Computed values

r2SCAN+D3(BJ) run on KRb3CdP2 [R3m, no. 160] finished: hole mass (harmonic mean over directions) = 2.598 m_e
hybrid DFT (HSE06) run on Ag3VSe4 [P-43m, no. 215] finished: theoretical widest gap near the Fermi level = 1.561 eV, theoretical gap between filled and empty levels = 1.561 eV
DFT (r2SCAN) run on Cs5Nb2S4Cl9 [Immm, no. 71], vanadium atom occupying a niobium lattice site, 1 in 4 finished: substitution energy = 1.4 eV
DFT (LDA) run on Zn2CdS3 [Cmc21], (110) surface, 5.8 Å film finished: theoretical smallest direct gap = 2.208 eV
hybrid DFT (HSE06) run on MgWPd6 [P4/mmm, no. 123], neutral magnesium-on-palladium antisite (Mg_Pd) (next to 2 Mg, 8 Pd and 2 W), 32-atom cell, from the pure elements (remark: doubtful: it includes the strain energy of another functional's geometry) finished: defect formation energy = 0.5 eV
DFT (r2SCAN) run on Pt12Al3Ga [P-42m, no. 111] finished: volume = 15 Å³ per atom
DFT-PBEsol run on PdFe4Ni2 [P-1, no. 2] finished: net moment = 1.7 μB per atom
PET-OMat-S (machine-learned potential) run on Ti2TaCo3(001) surface [Imma, no. 74], 5.9 Å film finished: surface energy = 2.0 J/m²
HISS run on ZnAl(100) surface [P4/nmm, no. 129], 4.2 Å film finished: density of states within about 0.2 eV of the Fermi level = 0.384 states/eV per atom
DFT (r2SCAN) run on LiC2HO2 [P-1] finished: lattice constant a = 3.314 Å, lattice constant b = 4.922 Å, lattice constant c = 7.450 Å, density = 1.829 g/cm³, mean distance to the nearest neighbour = 1.318 Å, shortest distance between two atoms = 1.085 Å [measured: a = 3.339, b = 4.93, c = 7.474 Å (120 K, X-ray diffraction, on the paper's own axes)]
hybrid DFT (HSE06) run on AuOCl [R-3, no. 148], hydrogen atom occupying an oxygen lattice site (H_O), 1 in 12 finished: substitution energy = 1.3 eV
SOGGA11 run on YAuGa6 [P4/mmm, no. 123] finished: density of states within about 0.4 eV of the Fermi level = 0.268 states/eV per atom
r2SCAN+D3(BJ) run on SrPtO3 [R-3, no. 148] finished: energy of formation = -1.6 eV per atom
PET-MAD-S 1.6 (machine-learned potential) run on NbRuGe [P-6m2] finished: lowest optical phonon at the zone centre (negative if imaginary) = 77.60 cm⁻¹
AM05 run on Ti2PdNi2 [P4/mbm, no. 127] finished: theoretical band gap = 0.0 eV
hybrid DFT (HSE06) run on HfZrTa2Se8 [Cm, no. 8], iodine atom occupying a selenium lattice site (I_Se) (site 6 of 8), 1 in 16 (remark: doubtful: it includes the strain energy of another functional's geometry) finished: substitution energy = 0.3 eV
r2SCANh run on FrBrCl3 [P1, no. 1], iodine atom occupying a chlorine lattice site (I_Cl) (site 5 of 6), 1 in 18 finished: theoretical widest gap near the Fermi level = 3.184 eV, theoretical gap between filled and empty levels = 3.184 eV
PBEsol+DMFT run on CoPdCuSn(11-20) surface [P3m1, no. 156], 3.9 Å film finished: largest lasting moment of a d shell in the paramagnet = 1.782 μB, largest instantaneous moment of a d shell = 1.911 μB
MS1 run on Rh3Si(101) surface [I4/mcm, no. 140], 10.8 Å film (remark: doubtful: it includes the strain energy of another functional's geometry) finished: surface energy = 2.2 J/m²
hybrid DFT (HSE06) run on Ti5Cu2Ni [I4/mmm] finished: theoretical band gap = 0.0 eV
DFT-PBEsol run on Ti3Sn [Pm-3m], Si substituting for Ti, 1 in 24 finished: substitution energy = -0.5 eV
LAK run on LaTiGe3 [P6_3/mmc, no. 194], neutral boron at an interstitial site (B_i), 30-atom cell finished: density of states within about 0.4 eV of the Fermi level = 0.363 states/eV per atom
PET-OMAD-S (machine-learned potential) run on Sr2Au3Al6 [P-62m] finished: volume = 21 Å³ per atom
MGGAC run on Y2Rh3PdIn2 [P3m1, no. 156] finished: density of states within about 0.4 eV of the Fermi level = 0.567 states/eV per atom